DFT results

## YMnNiGe₂ (I4̄m2, no. 119)
DFT-LDA results
total magnetic moment per atom: 0.6 μ_B/atom

## ZrIr (P2₁/m, no. 11), neutral iridium on the zirconium site (14-fold site), 32-atom cell, Ir-rich growth conditions
PET-OMAD-S (machine-learned potential) results
energy of formation: 0.5 eV

## PdZrSb₂ (P4/nmm, no. 129)
r2SCAN+SOC results
DOS near EF (about ±0.2 eV): 0.355 states/eV per atom

## (100)-oriented Pd₂Au₃Sn₂ surface (C2/m, no. 12), 4.6 Å thick film
r²SCAN results
WF: 4.5 eV

## (112̄0)-oriented Ba₂PtAl surface (R3m, no. 160), 4.4 Å thick film
GGA-PBEsol results
WF: 2.5 eV

## (112̄0)-oriented Mn₆CN₂ surface (P3̄1m, no. 162), 9.4 Å thick film
optPBE-vdW results
total magnetic moment per atom: 1.4 μ_B/atom

## Cd2HgSSe2 (I-4m2), (100) surface, 4.3 Å film
r²SCAN results
specific surface energy: 0.3 J/m^2

## NaCd₄As₃ (R3̄m, no. 166)
PET-OMAD-S (machine-learned potential) results
mean atomic volume: 24 Å³ per atom
observed: volume 24.12 Å³/atom (200 K, diffraction)

## (112̄0)-oriented InZnVF₆ surface (P312, no. 149), 8.0 Å thick film
GGA-PBEsol results
VBM depth below vacuum: 4.6 eV

## AuSn (Pnma), (100) surface, 13.0 Å film
r²SCAN results
WF: 4.5 eV

## SrAu₈Ag₃ (Cm, no. 8), lithium substituting for silver (next to 4 Ag and 12 Au), with 16.7% lithium
GGA-PBEsol results
DOS near EF (about ±0.4 eV): 0.266 states/eV per atom

## Y₃GaO (Pm3̄m, no. 221), neutral gallium on the yttrium site, 40-site supercell
HSE results
DOS near EF (about ±0.4 eV): 0.493 states/eV per atom

## V₆MnIn (Pm3̄, no. 200), neutral vanadium on the indium site, pure-element reservoirs, 32-atom supercell
r2SCAN+rVV10 results
energy of formation: -0.8 eV

## LaAu₄ (I4/mmm, no. 139)
PET-MAD-S 1.6 (machine-learned potential) results
bulk modulus B: 99 GPa

## FeCo₂₀Pd₉ (P31m, no. 157)
r²SCAN results
unit-cell edge length a: 4.516 angstrom
unit-cell edge length c: 20.76 angstrom

## YScN₂ (C2/m, no. 12), neutral native scandium interstitial, 32-site supercell
vdW-DF3-opt2 results
calculated largest energy gap near the Fermi level: 0.550 eV
calculated occupied-unoccupied gap: 0.000 eV

## YPd₆Cu₆ (C2/m, no. 12)
r2SCAN+D3(BJ) results
DOS near EF (about ±0.4 eV): 0.301 states/eV per atom

## Pb₂CdSSe₂ (Imm2, no. 44)
HSE12s results
calculated smallest direct gap: 1.598 eV

## KCeSe₄ (P4/nbm, no. 125)
r²SCAN results
total magnetic moment per atom: 0.2 μ_B/atom

## (101̄0)-oriented Hf₃Ir₂RhAl₃ surface (P6̄2m, no. 189), 18.6 Å thick film
HSE results
remark: doubtful: it includes the strain energy of another functional's geometry
specific surface energy: 2.4 J/m^2

## (101̄0)-oriented LaYO₂ surface (R3̄m, no. 166), 11.0 Å thick film
HSE12s results
calculated electronic band gap: 0.0 eV

## ZrTa₅Nb₄ (P4/mmm, no. 123)
r²SCAN results
formation enthalpy: 0.0 eV/atom

## (101)-oriented Ta₄CoP surface (P4/mcc, no. 124), 3.8 Å thick film
GGA-PBEsol results
specific surface energy: 2.7 J/m^2

## wurtzite-stannite Ag₂HgSnSe₄, silicon substituting for tin, substituted fraction x = 1/4
MACE-MPA-0 (machine-learned potential) results
substitution energy E_sub: -0.1 eV